[B1WC] BaSSeSn [Pmm2]: calculated direct gap Eg,dir = 1.051 eV
[PBE0] Al2SiTe [I-42d], +1.5% shear strain between [001] and [100]: calculated direct gap Eg,dir = 2.214 eV, elastic strain energy = 0.765 meV per atom, shearing stress = 0.621 GPa
[PBEsol] ordered Cs0.5K0.5S [Imm2], on the lattice of CsRbS2: calculated direct gap Eg,dir = 1.958 eV
[r2SCAN] Cs6OTe2 [Fm-3m]: calculated direct gap Eg,dir = 2.125 eV
[HSE06] Bi4As2Se3S [Cm]: calculated direct gap Eg,dir = 0.666 eV
[r2SCAN] AgF8LuSr2 [I4/mmm]: calculated direct gap Eg,dir = 3.782 eV
[DD-r2SCANH] In2Al2PAs3 [P-4m2]: calculated direct gap Eg,dir = 1.917 eV
[PBEsol] BaP2S8Ti [P-3], +1.5% biaxial strain in the (0001) plane: calculated direct gap Eg,dir = 0.885 eV
[PBE0] Sn2Ge2STe3 [R3m], +3% biaxial strain in the (0001) plane: calculated direct gap Eg,dir = 1.310 eV
[HSE06] Al3BGaP5 [R3m], +2% biaxial strain in the (0001) plane, other dimensions held: calculated direct gap Eg,dir = 1.531 eV
[HSE06] Ba2AlTaO6 (barium aluminum tantalate) [Fm-3m]: calculated direct gap Eg,dir = 5.232 eV
[MVS] CaI6MgTl2 [Pm]: calculated direct gap Eg,dir = 3.742 eV
[HSE06] Mg2C3 [Pnnm], +6.75% shear strain between [001] and [010]: calculated direct gap Eg,dir = 3.531 eV
[PBE0] ordered In0.25Al0.75Sb [P3m1]: calculated direct gap Eg,dir = 1.858 eV
[GW (G0W0@r2SCAN)] YAlN2 [P3m1], +3% uniaxial strain along [1-100]: calculated direct gap Eg,dir = 3.327 eV
[r2SCAN] CNRb [Pmmn], on the lattice of KCN: calculated direct gap Eg,dir = 5.661 eV
[r2SCAN] Al4As2InSb3 [Cm], -2% uniaxial strain along [010]: calculated direct gap Eg,dir = 1.207 eV
[r2SCAN] NaLiCdO2 [P3m1]: calculated direct gap Eg,dir = 1.487 eV
[HSE06] Sr2P2O7 (strontium pyrophosphate) [C2/m], +1.12% shear strain between [001] and [010]: calculated direct gap Eg,dir = 7.018 eV
[DD-RSH-CAM+SOC] Ga2SeS [R3m], +0.5% uniaxial strain along [1-100]: calculated direct gap Eg,dir = 2.357 eV
[HISS] LaO8V2Y [I-4], -3% biaxial strain in the (100) plane: calculated direct gap Eg,dir = 5.130 eV
[DD-r2SCANH] AlAuTi [F-43m]: calculated direct gap Eg,dir = 1.177 eV
[HISS+SOC] GeS [Cmcm]: calculated direct gap Eg,dir = 0.996 eV; vs experimental value: GeS (Pnma): smallest direct gap = 1.7 eV (single crystal, 20 K, photoreflectance)
[PBEsol] N2NaTa [R-3m], at 5 GPa: calculated direct gap Eg,dir = 1.886 eV
[HSE06] Al2As3Ga2P [Fmm2], +0.75% biaxial strain in the (001) plane: calculated direct gap Eg,dir = 2.034 eV
[PBEsol] MgHg4STe4 [I-4m2], +1.5% biaxial strain in the (001) plane, other dimensions held (remark: doubtful: the gap is so narrow that the bands may be crossed or inverted): calculated direct gap Eg,dir = 0.136 eV
[HISS+SOC] Sn5SrTe6 [C2/m]: calculated direct gap Eg,dir = 0.606 eV
[HSE06] BeGe2MgP4 [I-4], +1% biaxial strain in the (110) plane: calculated direct gap Eg,dir = 1.957 eV, elastic strain energy = 2.094 meV per atom, mean biaxial stress (tension positive) = 1.693 GPa
[HSE06] RbTaO3 [Pm-3m], on the lattice of KTaO3: calculated direct gap Eg,dir = 3.898 eV
[evGW@r2SCAN] BaHfAs2O8 [C2/m]: calculated direct gap Eg,dir = 7.796 eV
[PBEsol] α-magnesium sulfate: calculated direct gap Eg,dir = 5.668 eV
[r2SCAN] ordered Sn0.125Si0.875 [Cm], +0.8% biaxial strain in the (001) plane: calculated direct gap Eg,dir = 0.737 eV